InAl₂P₂As in P3m1 was studied in PET-MAD-S 1.6 (machine-learned potential) (remark: without LO-TO splitting), where its top zone-centre optical mode equals 423 cm⁻¹.
Within B3LYP, rock-salt calcium oxide is found to have a calculated E_g^dir of 6.060 eV. Experimentally, it has a smallest direct gap of 6.88 eV (NaCl type, single crystal, 2 K, direct gap at X point).
Within r²SCAN, Zn₂HfO₄ in C2/m ((010) plane strained biaxially by +1%, remaining dimensions unchanged) (remark: without LO-TO splitting) is found to have a top zone-centre optical mode of 719 cm⁻¹.
Within r2SCAN+rVV10, radium telluride (RaTe) in Fm3̄m is found to have an average volume per atom of 46.9 Å^3/atom.
Pt2Ni2GeSi in P4mm was studied in r2SCAN+rVV10, where its calculated electronic band gap equals 0.00 eV.
NiCoS₂ in P4̄m2 was studied in optB88-vdW, where its calculated electronic band gap equals 0.00 eV.
La2AgSi in Pmmm was studied in r²SCAN, where its heat of formation equals -0.46 eV per atom.
Within TPSS, ScCo₂ZnGe₂ in P3̄m1 (remark: doubtful: it includes the strain energy of another functional's geometry) is found to have a heat of formation of -0.45 eV per atom.
Within MGGAC, Ga₃AlP₂Sb₂ in Cmm2 (remark: doubtful) is found to have an average electron effective mass of 0.19 m_0.
Na₂BaSnCl₆ in R3 was studied in PET-OMAD-S (machine-learned potential), where its lowest zone-center optical phonon frequency (negative if imaginary) equals 57.87 cm⁻¹.
Li5AgSb2O8 in P-4 was studied in AM05, where its average volume per atom equals 12.2 Å^3/atom.
MgAgSb in F-43m was studied in WC, where its average DOS within approximately ±0.2 eV of the Fermi level equals 0.166 states/eV per atom and its ⟨v_F⟩ equals 7.156 10⁵ m/s.
Within LDA, SrInN in P4/nmm is found to have a bulk modulus B of 74 GPa.
Within PBEsol, MgSiN2 in Cm is found to have an average volume per atom of 10.7 Å^3/atom.
YCuSn in P63mc was studied in r2SCAN+SOC, where its average volume per atom equals 21.5 Å^3/atom.
silicon carbide (SiC) in Imm2 (under an applied pressure of 5 GPa) was studied in GFN1-xTB (tight binding) (remark: without LO-TO splitting), where its top zone-centre optical mode equals 855 cm⁻¹. In experiments on SiC (3C (zinc blende), F-43m) at ambient pressure, the highest zone-centre phonon is 797.5 cm⁻¹ (292 K, FTIR reflectance).